DFT results

compound  symmetry  case  method  mean atomic volume [Å³/atom]  experiment
BaCaHf2O6  P4mm, #99  ordered P4mm structure with 33% unlike-atom pairs  MACE-MPA-0 (machine-learned potential)  14.4  -
ordered In0.625Al0.375N  P3m1, #156  +0.8% (0001) biaxial strain  PET-OMat-S (machine-learned potential)  14.1  -
tetragonal barium titanate  -  -  r²SCAN  12.9  volume 12.85 Å³/atom (diffraction)
rutile-type zirconia  P42/mnm, #136  +1% (001) biaxial strain  MACE-MPA-0+D3(BJ) (machine-learned potential)  13.3  unstrained ZrO2 (P21/c): volume 11.73 Å³/atom (298 K, diffraction)
Zr4V4W3Re  C2/m  -2% uniaxial strain along [100]  PET-OMat-S (machine-learned potential)  17.4  -
Nb3Si  I-4, #82  -  SevenNet-0 (machine-learned potential)  17.2  Nb3Si (Pm-3m): volume 18.79 Å³/atom (diffraction)
Zr2CSn MAX phase  -  uniaxially strained by +1.6% along [11-20]  r²SCAN  18.2  -
BaO  P4/nmm  -  MACE-MPA-0+D3(BJ) (machine-learned potential)  21.8  -
Pt3PdGeSi3  Pm, #6  +3% (010) biaxial strain  PET-OMAD-S (machine-learned potential)  15.4  -
Nb6CoCu  Pm-3, #200  uniaxially strained by +0.8% along [001]  r²SCAN  16.4  -
Cu2NiPbS4  I-4, #82  uniaxially strained by -1.6% along [001]  revTPSS  19.6  -
CaMgTe2Se8  I-4, #82  pressurized to 4 GPa  GGA-PBEsol  24.0  -